Simulation summary

rhombohedral Fe8Co3CaO16 (#160) by r2SCAN+U -> formation energy from the elements -1.71 eV per atom
monoclinic RhScSrS4 (#11) by DFT-r2SCAN -> E_hull (compound itself excluded from the hull) 37 meV per atom
hexagonal Ni6Co2YLaB2 (#191) by DFT-r2SCAN -> mean atomic volume 12.6 Å³/atom
KNbSe2 (P63/mmc) by r2SCAN+rVV10 -> shear modulus G 43 GPa, Young's modulus 106 GPa
orthorhombic Mn2CoBr6 (#58), (013) surface plane by r2SCAN+rVV10 -> specific surface energy 0.26 J/m^2
cubic Mg3CuLiSe4 (#215), spin polarization neglected by DFT-r2SCAN -> formation energy from the elements -1.21 eV per atom
CaHf5Pd (P4/nmm) by DFT-r2SCAN -> total magnetic moment per atom 0.00 μB/atom
Ag2ScCl7 (P-1) by r2SCAN+rVV10 -> calculated energy band gap 0.27 eV
MnCr2VTe6 (R-3), (2-1-16) surface by DFT-r2SCAN -> electron work function 5.12 eV
tetragonal Ca2Si (dicalcium silicide) (#129), (101) surface plane by DFT-r2SCAN -> ionisation energy 2.42 eV
Ba3GaTiN4 (P21/c) by DFT-r2SCAN -> formation energy from the elements -0.98 eV per atom
monoclinic Sn3InZnCs3 (#11) by DFT-r2SCAN -> mean atomic volume 44.3 Å³/atom
monoclinic Al4YN5 (#4) by DFT-r2SCAN -> total magnetic moment per atom 0.00 μB/atom
rhombohedral CaCu3GeTc3O12 (#148) by r2SCAN+U -> total magnetic moment per atom 0.00 μB/atom
tetragonal GeRuSiO6 (#102) by DFT-r2SCAN -> crystal density 5.95 g cm⁻³, E_hull (compound itself excluded from the hull) 99 meV per atom, cohesive energy per atom 5.46 eV per atom
monoclinic ZrSi2S6 (#14) by r2SCAN+D4 -> total magnetic moment per atom 0.00 μB/atom
BaMgTaN3 (C2/c), no spin by DFT-r2SCAN -> formation energy from the elements -1.32 eV per atom
monoclinic Al2MoTi (#11) by DFT-r2SCAN -> crystal density 5.32 g cm⁻³, cohesive energy per atom 4.76 eV per atom, DOS at EF 0.393 per eV per atom
tetragonal In2Pt5Ni (#139) by DFT-r2SCAN -> calculated energy band gap 0.00 eV
cubic ThFe12O20 (#196) by DFT-r2SCAN -> stabilisation energy of non-collinear magnetic order with respect to the lowest-energy collinear order 8.0 meV per magnetic atom, energy lowering due to spin noncollinearity with the structure frozen 16.3 meV per magnetic atom, E(lowest coplanar or collinear) − E(noncoplanar) 6.8 meV per magnetic atom, energy gain of the lowest magnetic state found (collinear or noncollinear) over the trial's own order 9.3 meV per magnetic atom, angle between the closest noncollinear magnetic moments 115 °, net magnetization per magnetic atom after relaxation of the spin directions 0.00 μ_B
monoclinic Mn3CoY2O8 (#6) by DFT-r2SCAN -> mean atomic volume 12.5 Å³/atom
CdAl2SnAs4 (I-42m) by r2SCAN+rVV10 -> crystal density 4.83 g cm⁻³, E_hull (compound itself excluded from the hull) 15 meV per atom, cohesive energy per atom 3.45 eV per atom
Rb2SrTc2O5F2 (I4/mmm) by DFT-HSE06 -> calculated energy band gap 2.63 eV
orthorhombic Co3NbP2 (#59) by r2SCAN+rVV10 -> mean atomic volume 11.6 Å³/atom
BaSiBi (P1) by DFT-r2SCAN -> mean atomic volume 37.4 Å³/atom
Zr2Nb4Mn12Ga9C9 (C2/m) by DFT-r2SCAN -> largest local moment 2.46 μ_B, magnetic polarization J 0.00 T, magnitude of the spin polarisation P at the Fermi energy 0.00 %, energy of the lowest non-ferromagnetic order relative to the ferromagnetic state -21 meV per magnetic atom
monoclinic As2Se3 (arsenic selenide) (#12) by r2SCAN+D4 -> formation energy from the elements -0.10 eV per atom [experiment: As2Se3 (P21/c): formation enthalpy -85.9 kJ/mol (at 298 K, by fluorine combustion calorimetry)]
SrAl3B (P4mm) by DFT-r2SCAN -> formation energy from the elements -0.30 eV per atom
monoclinic Mo2SnSe5 (#11) by r2SCAN+rVV10 -> mean atomic volume 24.5 Å³/atom
monoclinic GaBiO3 (#7) by DFT-r2SCAN -> total magnetic moment per atom 0.00 μB/atom
monoclinic Ni2Mg5NaO8 (#12) by r2SCAN+U -> K0 166 GPa
InSb (P-3m1) by r2SCAN+rVV10 -> mean atomic volume 33.1 Å³/atom [experiment: InSb (F-43m): volume 33.98 Å³/atom (diffraction)]